SrCaAg2O4 (space group C2/c) / hybrid DFT (HSE06) / calculated E$_{gap}$ 1.56 eV
SiO$_{2}$ (space group P2$_{1}$/c), under biaxial strain of -3% in the (001) plane / PBEsol0 / calculated E$_{gap}$ 8.33 eV [experiment: unstrained SiO2 (phase not stated): band gap = 9.0 eV (300 K)]
TiWS$_{2}$Se$_{2}$ (space group P-3m1), +1% (0001) biaxial strain, out-of-plane dimension fixed / GFN1-xTB (tight binding) (remark: doubtful: it relaxed to a cell whose proportions differ from the given one's by over 8%) / calculated E$_{gap}$ 0.00 eV
TaW$_{5}$Mo (space group Fmm2) / hybrid DFT (HSE06) / calculated E$_{gap}$ 0.00 eV
Sc$_{10}$Sb$_{3}$As$_{5}$Te$_{2}$ (space group Amm2) / DFT (r2SCAN) / calculated E$_{gap}$ 0.00 eV
Ti$_{4}$Nb$_{4}$W$_{4}$CoCu$_{3}$ (space group P-43m) / PBEsol+DMFT / calculated E$_{gap}$ 0.00 eV
monoclinic benzene (C$_{6}$H$_{6}$) / DFT (r2SCAN) / calculated E$_{gap}$ 4.65 eV
CaCdMo2O8 (space group I-4), on the lattice of SrCaMo2O8 / r²SCAN50 / calculated E$_{gap}$ 7.34 eV
C$_{12}$H$_{10}$Cl$_{2}$ZnN$_{2}$O$_{4}$ (space group P-1), uniaxial strain ∥ [100]: +3% / DD-PBE0 / calculated E$_{gap}$ 5.42 eV
MgTe (space group F-43m), +1% (110) biaxial strain, out-of-plane dimension fixed / BLYP / calculated E$_{gap}$ 2.19 eV [experiment: unstrained MgTe (F-43m): band gap = 3.6 eV]
C$_{7}$H$_{8}$Cl$_{2}$O$_{4}$ (space group C2), under an applied pressure of 2 GPa / TASK / calculated E$_{gap}$ 4.33 eV
WTe$_{2}$ (space group P6$_{3}$mc), in the unit cell of PtTe$_{2}$ / hybrid DFT (HSE06) / calculated E$_{gap}$ 0.00 eV [experiment: WTe2 (1T', 6-layer polytype): band gap = 0.06 eV (quantum spin Hall monolayer on bilayer graphene/6H-SiC, scanning tunneling spectroscopy)]
AgCuF6 (space group P312), +3.6% shear strain between [1-100] and [0001] / DFT (LDA) / calculated E$_{gap}$ 0.00 eV
CSe2 (space group Cmce), at 4 GPa / HSE06+D3(BJ) / calculated E$_{gap}$ 1.55 eV
Cu$_{4}$AgAl$_{5}$ (space group P4/mmm) / DFT (r2SCAN) / calculated E$_{gap}$ 0.00 eV
C$_{5}$FeO$_{5}$ (space group C2/c) / HISS / calculated E$_{gap}$ 5.43 eV